Formula; Space group; System; Method; Remark; Result; expt.
InGaAlP3; Imm2; +2% isotropic strain within the (001) plane; PBEsol; -; static dielectric constant 13; -
Cu; -; -; PBEsol; doubtful; bulk modulus 164 GPa; bulk modulus = 137.3 GPa (fcc, 300 K, resonant ultrasound spectroscopy)
FeNbTe3; P2_1/m; spin polarisation off; PBE; doubtful: it includes the strain energy of another functional's geometry; energy relative to the ferromagnetic start 485.4 meV per Fe atom; -
Ag3CuSn2; Immm; -; PET-OMAD-S (machine-learned potential); -; formation energy 0.0 eV/atom; -
Mg2Zn2SSe3; Pm; -; HSE06@PBE; -; calculated smallest direct gap 2.812 eV; -
ordered Ge0.625Si0.375; P3m1; under 0.5 GPa pressure; MACE-MPA-0 (machine-learned potential); -; volume 22 Å³/atom; -
ordered Zr0.5Ti0.5Te2; -; 2D slab; PBEsol; doubtful; lowest optical phonon at the zone centre (negative if imaginary) -92.68 cm⁻¹; -
SnTe2O6; Pa-3; -; PBE; -; formation energy -1.2 eV/atom; -
Mg2Pb4S5Se; P3m1; -; PBE; -; formation energy -0.7 eV/atom; -
SrTiO3; Amm2; -; PBE0; -; calculated smallest direct gap 4.483 eV; SrTiO3 (cubic perovskite, Pm-3m): smallest direct gap = 3.75 eV (Γ-Γ)
cubic diamond (C); -; +0.5% isotropic strain within the (111) plane; PBEsol; -; "lowest optical phonon at the zone centre (negative if imaginary) 1289 cm⁻¹; mean electronic relative permittivity 5.889; long-wavelength refractive index (mean over directions) 2.427; birefringence (extraordinary less ordinary index) -0.012"; "unstrained C (diamond, Fd-3m): electronic permittivity = 5.66, refractive index = 2.42 (average index); unstrained C (graphite, P63/mmc): size of the birefringence = 0.5 (single crystal)"
NbMoNi4Al2; P4/mmm; -; PBEsol; -; density of states within about 0.2 eV of the Fermi level 0.605 states/eV per atom; -
TaAs; P6_3/mmc; -; PBE; -; formation energy -0.5 eV/atom; -
Y4MnFe3Si4; P-4m2; -; PET-OMat-S (machine-learned potential); without LO-TO splitting; highest zone-center phonon 383 cm-1; -
Cu2CdZrSe4; I-42m; -; r2SCAN; -; lowest optical phonon at the zone centre (negative if imaginary) 44.09 cm⁻¹; -
SrCaMn2O6; P4/mmm; -; PBEsol; not the ground state; formation energy -2.3 eV/atom; -
SnPbSSe; R3m; -; PET-MAD-S 1.6 (machine-learned potential); without LO-TO splitting; highest zone-center phonon 177 cm-1; -
YN; P6_3/mmc; -; r2SCAN; -; lowest optical phonon at the zone centre (negative if imaginary) 161.6 cm⁻¹; -
ordered W0.5Mo0.5O3; P2_1/m; [001] axis strained uniaxially by +3%; PBE; -; "lattice constant a 6.663 Å; lattice constant b 5.290 Å; lattice constant c 6.906 Å; density 5.295 g/cm³; mean distance to the nearest neighbour 1.821 Å; shortest distance from O to its first shell of neighbours 1.719 Å"; -
CsKCl2; Cmcm; -; PBEsol; -; "lowest optical phonon at the zone centre (negative if imaginary) 28.19 cm⁻¹; mean electronic relative permittivity 2.535; long-wavelength refractive index (mean over directions) 1.592"; -
Na2SnCSiO7; P2_1/m; -; PBEsol; -; "lattice constant a 5.277 Å; lattice constant b 6.648 Å; lattice constant c 9.122 Å; density 3.288 g/cm³; mean distance to the nearest neighbour 1.656 Å; β of the conventional cell 91.55 °"; -
RhPt; R-3m; +1.6% biaxial strain in the (0001) plane; PBEsol; -; "density of states within about 0.2 eV of the Fermi level 1.665 states/eV per atom; mean Fermi velocity 4.293 10⁵ m/s; mean in-plane stress, positive in tension 7.457 GPa"; -
Rb2PbSnBr6; P4/mmm; -; PBE; -; hole mass (harmonic mean over directions) 0.114 m_e; -
In4GaBi5; R3m; on the lattice of In4GaSb5; LDA; -; calculated band gap 0.0 eV; -
TiMoN2; P-3m1; -; AM05; -; mean Fermi velocity 3.392 10⁵ m/s; -
GaAl2PAs2; Cm; -1.5% isotropic strain within the (001) plane; r2SCAN; -; calculated smallest direct gap 1.888 eV; -
Cs4HfGeCl12; R-3m; -; r2SCAN; -; volume 31 Å³/atom; -
ordered Sn0.25Si0.75O2; C2/m; -; PBE; -; hole mass (harmonic mean over directions) 1.379 m_e; -
ordered Co2Ge0.5Si0.5; P-6m2; -; PBE; -; volume 11 Å³/atom; -
LaIn3; Pm-3m; -; CHGNet 0.3.0 (machine-learned potential); -; volume 28 Å³/atom; -
TiNbCN; Cm; -0.75% biaxial strain in the (001) plane; r2SCAN; -; "density of states within about 0.4 eV of the Fermi level 0.325 states/eV per atom; energy relative to the unstrained cell 2.286 meV/atom; mean in-plane stress, positive in tension -4.487 GPa"; -
CdCl2; R-3m; -; HSE06@PBE; -; calculated smallest direct gap 4.901 eV; band gap = 6.4 eV (single crystal, near-normal-incidence reflectance)